Simulation summary

* Ca4Bi4O8IBr3 (Cm), -1% biaxial strain in the (010) plane: MACE-MPA-0 (machine-learned potential) mean atomic volume 21 Å³ per atom
* ordered Zn₃Ga₀.₅Al₀.₅ (Cmmm), ordered P4/mmm structure: GGA-PBEsol mean atomic volume 15 Å³ per atom
* MnS₂ (manganese disulfide) (P6₃mc), (0001)-plane biaxial strain: -2.4%: optPBE-vdW mean atomic volume 18 Å³ per atom; vs lab value: unstrained MnS2 (Pa-3): volume 18.76 Å³/atom (diffraction)
* Au₂ZnGeS₄ (Pmn2₁): GGA-PBEsol mean atomic volume 21 Å³ per atom
* W6CoPtNi4 (Amm2), -4.5% biaxial strain in the (100) plane: GGA-PBEsol mean atomic volume 13 Å³ per atom
* IrCo₂Cu₂Al (Imm2): PET-OMat-S (machine-learned potential) mean atomic volume 13 Å³ per atom
* HfMo₂O₈ (hafnium molybdate) (P-3m1): HSE06+D3 mean atomic volume 16 Å³ per atom
* CHN₅O₃ (Cc), uniaxial strain ∥ [001]: -1.6%: r²SCAN+D3(BJ) mean atomic volume 11 Å³ per atom; vs lab value: unstrained CHN5O3 (Cc): volume 11.22 Å³/atom (173 K, diffraction)
* ZrAs₂O₆F₂ (P-3m1): HSE06+D3 mean atomic volume 15 Å³ per atom
* Ba₃SrFe₂Se₉ (P3m1): r²SCAN (remark: not the ground state) mean atomic volume 30 Å³ per atom
* In₅C₃As (P6₃mc): r²SCAN mean atomic volume 19 Å³ per atom
* Cd₂Zn₄SeTe₅ (P3m1): r²SCAN mean atomic volume 29 Å³ per atom
* orthorhombic AgCNS (Pnnm), -2% uniaxial strain along [001]: GGA-PBEsol mean atomic volume 19 Å³ per atom; vs lab value: unstrained AgCNS (Pnnm): volume 20.16 Å³/atom (diffraction)
* PdAgZnAl (P4/nmm): MACE-MPA-0 (machine-learned potential) mean atomic volume 15 Å³ per atom
* Pb₆S₅Se (C2/m), uniaxial strain ∥ [100]: +0.8%: SevenNet-l3i5 (machine-learned potential) mean atomic volume 28 Å³ per atom
* SrLaGa₈ (C2/m), (001)-plane biaxial strain: +1.5%: r²SCAN mean atomic volume 21 Å³ per atom